DFT results

| formula | symmetry | system | functional | remark | result | measured |
|---|---|---|---|---|---|---|
| Ta2Al3C4 | P6_3/mmc | - | r²SCAN+SOC | - | density of states within about 0.4 eV of the Fermi level 0.126 states/eV per atom | - |
| BaLi2 | P6/mmm | - | PBEsol | - | volume 36.3 Å³/atom | - |
| zinc-blende ZnS | F-43m | +1.6% uniaxial strain along [001] | SCAN | - | hole mass (harmonic mean over directions) 0.392 m_e | unstrained ZnS (zincblende, F-43m): hole mass = 0.59 m_e (300 K) |
| La2FeTiO6 | P4/mmm | - | CHGNet 0.3.0 (machine-learned potential) | - | bulk modulus 164 GPa | - |
| GaN | P63/mmc | - | GLLB-SC | doubtful | hole mass (harmonic mean over directions) 2.108 m_e | GaN (wurtzite, P63mc): hole mass = 0.8 m_e (approximate) |
| YN (yttrium(III) nitride) | P6_3/mmc | initial structure: NiAs type | PBE | - | formation energy -1.38 eV/atom | YN (Fm-3m): formation enthalpy = -301 kJ/mol (298 K) |
| PbZrO2Se | P4/mmm | P = 3 GPa | PBE | - | volume 18.7 Å³/atom | - |
| MgCd2PAs | P3m1 | +1.2% uniaxial strain parallel to [11-20] | PBEsol | - | lattice constant a 4.211 Å; lattice constant c 6.784 Å; density 5.609 g/cm³; mean distance to the nearest neighbour 2.680 Å; shortest distance from Cd to its first shell of neighbours 2.625 Å; longest distance from Cd to its first shell of neighbours 3.047 Å | - |
| Ta5MoC6 | C2/m | P = 10 GPa | LDA | - | volume 10.4 Å³/atom | - |
| wurtzite CdSe | P63mc | - | LAK | - | bulk modulus 49 GPa | bulk modulus = 53 GPa (wurtzite) |
| Hf3TiN4 | Pm-3m | - | r2SCAN | - | formation energy -1.97 eV/atom | - |
| TiMoN2 | P3m1 | - | PBEsol | doubtful: it includes the strain energy of another functional's geometry | energy relative to the P63/mmc order -3.887 meV/atom | - |
| CdI2-type iron diiodide | - | - | rev-vdW-DF2 | doubtful: the average over energy may be far from the value at the Fermi level itself, and can even change the other way | density of states within about 0.4 eV of the Fermi level 1.058 states/eV per atom | - |
| Cu10Hg2Sb4S13 | I-42m | +2% (001) biaxial strain, out-of-plane dimension fixed | SevenNet-l3i5+D3(BJ) (machine-learned potential) | - | energy relative to the unstrained cell 6.466 meV/atom; mean in-plane stress, positive in tension 2.545 GPa | - |
| TiMoS2Se2 | P3m1 | -1% uniaxial strain parallel to [1-100] | PBE+D3(BJ) | - | calculated band gap 0.00 eV | - |
| Sn2SiGeO8 | Pmmm | +1% (001) biaxial strain, out-of-plane dimension fixed | AM05 | - | calculated band gap 0.27 eV | - |